Formula	Symmetry	Functional	Bulk modulus [GPa]	experiment
BeCN<sub>2</sub>	Cmc2<sub>1</sub>, orthorhombic	r²SCAN	201	-
Ca<sub>6</sub>CBi<sub>2</sub>	Fm-3m, cubic	r²SCAN	36	-
Cu3Co2AlO6	C2/m	r²SCAN+U	195	-
Al<sub>2</sub>H<sub>3</sub>F<sub>3</sub>	R32, rhombohedral	r²SCAN	41	-
magnesium beryllium aluminum telluride Mg<sub>2</sub>Be<sub>2</sub>Al<sub>2</sub>Te<sub>7</sub>	C2, monoclinic	r²SCAN	38	-
lanthanum iron carbide LaFeC<sub>2</sub>	Amm2, orthorhombic	r²SCAN	129	-
Mg2NiO3	P-3m1	r²SCAN+U	181	-
Ca3HfSn2N6	P-3m1	r²SCAN+rVV10	170	-
ZnIn<sub>3</sub>AsSe<sub>4</sub>	P1, triclinic	r²SCAN+rVV10	37	-
KLiLaTaO5	P4/nmm	r²SCAN	78	-
protactinium rhodium antimonide Pa<sub>3</sub>Rh<sub>3</sub>Sb<sub>4</sub>	R3m, rhombohedral	r²SCAN	89	-
Cs3Nb2SbO6F6	P2/c	r²SCAN	72	-
β-BaB<sub>4</sub>O<sub>7</sub>	-	r²SCAN	174	-
HfZrOsPdSb<sub>2</sub>	R3m, rhombohedral	PBEsol	148	-
ScZrNi4B4C2	P4/mmm	r²SCAN	222	-
double perovskite Nd<sub>2</sub>MgTiO<sub>6</sub>	-	r²SCAN+rVV10	171	-
tetragonal Ba2YCu3O6	P4/mmm	r²SCAN+U	107	bulk modulus 125 GPa (tetragonal, high-pressure X-ray diffraction)
Li12U3WN12	Im-3m	r²SCAN	155	-
YZr2Ni3InBi2	Imm2	r²SCAN+rVV10	110	-
iron aluminum silicide Fe<sub>5</sub>AlSi<sub>4</sub>	P4/mmm, tetragonal	r²SCAN	258	-
CaAg<sub>2</sub>(O<sub>2</sub>)Br<sub>2</sub>	C2/m, monoclinic	r²SCAN+rVV10	60	-
ErCo2B2C	I4/mmm	r²SCAN	191	-
KNa<sub>5</sub>(PO<sub>4</sub>)<sub>2</sub>	P2<sub>1</sub>, monoclinic	r²SCAN	52	-
magnesium beryllium oxide MgBe<sub>2</sub>O<sub>3</sub>	Cmc2<sub>1</sub>, orthorhombic	r²SCAN	186	-
zinc hafnium titanium nitride Zn<sub>2</sub>HfTiN<sub>4</sub>	Pc, monoclinic	r²SCAN	193	-
indium tantalum sulfide In<sub>3</sub>TaS<sub>2</sub>	R3m, rhombohedral	r²SCAN+rVV10	59	-
thallium molybdenum fluoride TlMoF<sub>4</sub>	P2<sub>1</sub>/c, monoclinic	r²SCAN	36	-
VO2	P4/nmm	r²SCAN+U	75	VO2 (monoclinic M1, P21/c): bulk modulus 194 GPa (single crystal, 300 K, single-crystal XRD equation of state)
BaCu2As4	I4/mmm	r²SCAN+rVV10	70	-
hafnium aluminum carbide HfAl<sub>4</sub>C<sub>4</sub>	P6<sub>3</sub>mc, hexagonal	r²SCAN	188	-
SnGeTeS	R3m	r²SCAN+rVV10	37	-
La<sub>5</sub>Ru<sub>4</sub>P<sub>4</sub>O<sub>6</sub>	I4/mmm, tetragonal	r²SCAN	91	-